Calculated properties

With DFT-r2SCAN, we obtain for the TaUN3(100) surface (space group #62) an E_surf of 1.38 J/m^2. With DFT-r2SCAN, we obtain for Y23Ir20 (space group P-3m1) a theoretical density of 10.78 g cm⁻³ and a total density of states (TDOS) at EF of 0.24 per eV per atom. Calculations on CaB3N (space group #14) with DFT-HSE06 yield a calculated band gap of 1.70 eV. Calculations on Ni2LaAs2 (space group #129) with DFT-r2SCAN yield a shear modulus of elasticity of 58 GPa and an elastic modulus of 151 GPa. With DFT-r2SCAN, we obtain for monoclinic MoGd2O6 a formation enthalpy of -3.15 eV atom⁻¹. Calculations on Al2Au2Sr (space group #129) with DFT-r2SCAN yield a bulk elastic modulus of 83 GPa. With r²SCAN+rVV10, with faces that a learned potential relaxed and DFT didn't, we obtain for RuCe6Te2 (space group #189) a 5 nm particle formation energy from slabs optimized with a machine learning potential rather than DFT of -0.579 eV atom⁻¹. With MS2, we obtain for Be5Cu (space group #216) a theoretical density of 3.58 g cm⁻³ and a total density of states (TDOS) at EF of 0.15 per eV per atom. Calculations on LiBC7 (space group #47) with DFT-r2SCAN yield a shear modulus of elasticity of 96 GPa and an elastic modulus of 232 GPa. With an optimally tuned hybrid (PBE-based), we obtain for ordered BaZr0.5Ti0.5S3 (space group #7) a tuned short-range Hartree–Fock exchange fraction of 24.1 % and a quadratic spread of the Wannier function used to tune the functional of 2.75 Å². With DFT-r2SCAN, we obtain for Ga3Co4Y5 (space group #6) a shear modulus of elasticity of 32 GPa and an elastic modulus of 83 GPa. Calculations on Tl(SO4)F (space group C2/c) with G0W0 with spin-orbit coupling yield a calculated band gap of 4.56 eV. With DFT-r2SCAN, we obtain for the WTa6TiP8(001) surface (space group #35) an E_surf of 2.33 J/m^2. Calculations on MgCs2SiTe4 (space group #13) with r²SCAN+rVV10 yield a V/N of 40.8 A^3/atom. With DFT-r2SCAN, we obtain for Al2Sc (space group #191) a bulk elastic modulus of 90 GPa. Calculations on Lu8Ge3RuO20 (space group #1) with DFT-HSE06 yield a calculated direct band gap of 2.81 eV and a calculated band gap with SOC of 2.80 eV. With DFT-r2SCAN, we obtain for TaSrCs2O3F3 (space group #160) a r2SCAN electronic dielectric constant of 2.86. Calculations on InMg13Te7Se7 (space group #146) (temperature: 300, carriers: electrons, doping: 19) with DFT-r2SCAN yield a thermoelectric power factor (PF) anisotropy ratio, best/worst axis, with electron doping optimised for the best axis (AMSET, T = 300 K) of 2.2, a maximum figure of merit zT under electron doping at 300 K using an assumed lattice thermal conductivity of 0.07, an electron deformation potential of 1.4 eV, an electronic contribution to the dielectric constant as entered in AMSET of 5.1 and a static relative permittivity supplied to AMSET of 8.1. With RPBE, we obtain for the ordered V4Ge0.5Si4.5As3(001) surface (space group #99) (remark: on the GeSiAs2 side of (001), next to Si and V) a RPBE energy of H2 fragments coadsorbed on neighboring sites of 0.73 eV. With DFT-r2SCAN, we obtain for BiLa3O3 (space group #12) a formation enthalpy of -3.04 eV atom⁻¹. With DFT-HSE06, we obtain for TaAgF6 (space group #132) a calculated band gap of 5.53 eV. Calculations on Be2GaGeSiN5 (space group P21) with DFT-r2SCAN yield a shear modulus of elasticity of 153 GPa and an elastic modulus of 372 GPa. Calculations on RbNbO3 (space group P4mm) with DFT-HSE06 yield a V/N of 16.5 A^3/atom. Experiment gives RbNbO3 (P-1) a volume of 17.24 Å³/atom (diffraction). Calculations on TaMgYSrO6 (space group #7) with a hybrid's calculation of manganese's light (HSE06 ΔSCF on r²SCAN+U's structure, scaled to measurement) yield a photon energy of Mn(II) emission of 1.67 eV. With DFT-PBEsol, we obtain for TaLi11RbSb3S16 (space group #2) a bulk elastic modulus of 24 GPa. Calculations on Al2Nb6O11 (space group P-3m1) with DFT-HSE06 yield a calculated band gap of 1.74 eV. Calculations on SrGa2Te4 (space group Cccm) with G0W0@r²SCAN (with r²SCAN's spin-orbit coupling added) yield a calculated min. direct gap (G0W0, incl. SOC) of 1.57 eV and a calculated energy of the minimum direct gap above Eg in G₀W₀ with SO coupling of 0.34 eV. With DFT-r2SCAN, we obtain for the Fe7Mn2Si3(001) surface (space group #63) an E_vac − EF of 4.68 eV. With DFT-HSE06, we obtain for Ba4Ir3O12 (space group R-3m) a calculated direct band gap of 1.27 eV. With DFT-r2SCAN, we obtain for Co4Ca3Si4 (space group #217) a formation enthalpy of -0.51 eV atom⁻¹. Calculations on spinel V2LiO4 with DFT-r2SCAN yield a V/N of 9.9 A^3/atom. Experimentally, it has a volume of 10.00 Å³/atom (295 K, diffraction). With r²SCAN+rVV10, we obtain for the ordered CaSe0.5S0.5(01-13) surface (space group #156) (remark: may be polar) an E_surf of 0.93 J/m^2.